Computed values

## MgSnN2 (space group P3m1)
vdW-DF-C09 results
theoretical VBM–CBM gap: 0.00 eV
experiment: MgSnN2 (alloy, Fm-3m): band gap 2.3 eV